1. CrVO4-type VPO4 (space group Cmcm): r²SCAN+U mean atomic volume 10.8 Å³ per atom; vs measured: volume = 10.65 Å³/atom (diffraction)
2. orthorhombic ZnSiN2 (space group Pna21): the RPA on the bulk modulus (on r²SCAN's orbitals) B_RPA 210 GPa
3. FeGaAl (space group No. 47): r²SCAN mean atomic volume 15.4 Å³ per atom
4. Tl4HfTe4 (space group R-3): G0W0 with spin-orbit coupling calculated band gap 0.84 eV
5. Ni5Ir3 (space group No. 65): GGA-PBEsol magnetic moment 0.00 Bohr magnetons per atom
6. ZrSiPo (space group No. 129): r²SCAN+rVV10 formation enthalpy -0.72 eV/atom
7. Gd2Fe2I (space group No. 194): r²SCAN formation enthalpy -0.45 eV/atom
8. La3PN5 (space group No. 2): HSE calculated min. direct gap 1.45 eV, calculated band-gap energy (incl. SOC) 1.41 eV
9. Na2CdSiO4 (space group I-42m): G0W0@r²SCAN (with r²SCAN's spin-orbit coupling added) calculated minimum direct band gap (G0W0+SOC) 5.58 eV, calculated G₀W₀+SOC gap difference Eg(direct) − Eg(fundamental) 0.78 eV
10. CrIn4(100) surface (space group No. 229): r²SCAN surface energy σ 0.87 J/m2
11. Li2Cu5Si4O14 (space group P-1): r²SCAN+U mean atomic volume 10.8 Å³ per atom; vs measured: volume = 10.82 Å³/atom (diffraction)
12. MnCo4Al3 (space group No. 47): r²SCAN (remark: the magnetic order is undecided) magnetic moment 0.58 Bohr magnetons per atom
13. V2Al (space group No. 69): r²SCAN ρ_calc 5.14 g cm⁻³, atomization energy per atom 4.50 eV/atom, density of states at the Fermi energy 0.72 per eV per atom
14. BiScTe3 (space group R3m): HSE calculated band gap 1.29 eV
15. Sc4AuAl3 (space group P4/mmm): r²SCAN magnetic moment 0.00 Bohr magnetons per atom
16. CuAlTeS (space group No. 9): r²SCAN+rVV10 formation enthalpy -0.64 eV/atom
17. Sb(AsF6)(OH)Cl3 (space group No. 62): r²SCAN+rVV10 calculated band gap 3.31 eV
18. Zr3Cr2Ga6 (space group Pmmn): GGA-PBEsol magnetic moment 0.00 Bohr magnetons per atom
19. Co2Al5 (space group No. 194): r²SCAN shear modulus G 96 GPa, Young's modulus (Y) 236 GPa
20. Mn3Al2B2(131) surface (space group No. 65): r²SCAN work function Φ 4.38 eV
21. Tb3ThC2 (space group R-3m): r²SCAN+rVV10 mean atomic volume 23.5 Å³ per atom
22. Ag6SiF12 (space group P-1): TASK calculated band gap 0.32 eV
23. rhombohedral Sb2Te3 (space group No. 166): HSE06 with spin-orbit coupling HSE06 band gap including spin–orbit coupling 0.02 eV, signed inversion gap at the HSE06 level (positive if normal, negative if inverted) -0.02 eV
24. Ba5SrO6 (space group C2/m): diffusion Monte Carlo on cohesion (with LDA's fixed nodes, against r²SCAN) ΔE_coh (DMC − DFT) -0.08 eV/atom